Computed values

LiSb4Y2 [P-4m2, #115] by PBEsol → volume 24.7 Å³/atom
ordered CaMgSe1.5S0.5 [Amm2, #38] by SevenNet-0+D3(BJ) (machine-learned potential) → volume 24.1 Å³/atom
Bi5O12SbW [P1, #1], +4.5% equibiaxial strain in (010) by r²SCAN → volume 16.5 Å³/atom
MgSc2SeS2Te [P1] by SevenNet-0 (machine-learned potential) → volume 30.0 Å³/atom
CuAuSn [R-3m] by HSE03 → volume 19.4 Å³/atom
AuGa2Zr [P4/mmm, #123] by PBEsol → volume 17.1 Å³/atom
RbPbTlBr6 [P312] by PBEsol+D3 (remark: doubtful: it relaxed to a cell whose proportions differ from the given one's by over 8%) → volume 35.9 Å³/atom
As2Si2TaTi [P4mm, #99] by optB88-vdW → volume 16.3 Å³/atom
AlNbO4 [P2/c, #13] by OFR2 → volume 10.0 Å³/atom
GaMgSc2 [P4/mmm, #123] by PBEsol → volume 19.8 Å³/atom
Ca4Al6O13 [I-43m] by HSE06 → volume 14.8 Å³/atom; vs expt.: volume = 15.12 Å³/atom (diffraction)
AlCl6Y [C2, #5] by r2SCAN+D3(BJ) → volume 26.1 Å³/atom
ordered ScZn2Al0.5Ga1.5 [C222, #21] by PET-OMat-S (machine-learned potential) → volume 17.5 Å³/atom
Ga2S4Sr [I422, #97] by PBEsol → volume 22.9 Å³/atom
MgO4Te [I-4, #82] by MS0 → volume 21.8 Å³/atom
CW [Cmcm, #63] by HSE06 → volume 11.2 Å³/atom; vs expt.: CW (P-6m2): volume = 10.38 Å³/atom (300 K, diffraction)
N3O2SSc6 [C2/m, #12] by MACE-MPA-0 (machine-learned potential) → volume 12.2 Å³/atom
Ra2AsI [R-3m] by PBEsol → volume 43.9 Å³/atom
Al3Fe4 [I4/mmm, #139], under uniaxial strain of +3% in the [001] direction by HSE06 → volume 13.5 Å³/atom
BaFeRuS6 [P-6m2, #187] by HSE06 → volume 22.3 Å³/atom
NaLiTe [F-43m] by PBEsol → volume 27.4 Å³/atom; vs expt.: NaLiTe (Pnma): volume = 25.07 Å³/atom (diffraction)
La5Ga [Cmmm] by r²SCAN → volume 32.3 Å³/atom
PtPd3 [Pmm2] by BEEF-vdW → volume 15.8 Å³/atom
AgAuIn3Sn [Pmm2, #25], at 1.5 GPa by HSE06 → volume 23.9 Å³/atom
CaClNSr [R3m, #160] by PET-MAD-S 1.6 (machine-learned potential) → volume 21.1 Å³/atom
CaS3 [Aea2] by PET-OMAD-S (machine-learned potential) → volume 21.2 Å³/atom
B4Ca2Co2Rh3 [Fmmm, #69] by HSE06 → volume 12.5 Å³/atom
hcp Mg [P63/mmc], -3.6% uniaxial strain along [11-20] by WC → volume 22.2 Å³/atom; vs expt.: unstrained Mg (P63/mmc): volume = 23.24 Å³/atom (diffraction)
BrLiO2Sr2 [R-3m, #166] by r2SCAN+D4 → volume 21.9 Å³/atom
CaWO4 [I41/a] by LDA → volume 12.2 Å³/atom; vs expt.: volume = 13.03 Å³/atom (diffraction)
half-Heusler CoSbTi [F-43m, #216], +0.8% equibiaxial strain in (001) by PBEsol → volume 16.6 Å³/atom
Nb4W [C2/m, #12] by PET-OMAD-S (machine-learned potential) → volume 17.1 Å³/atom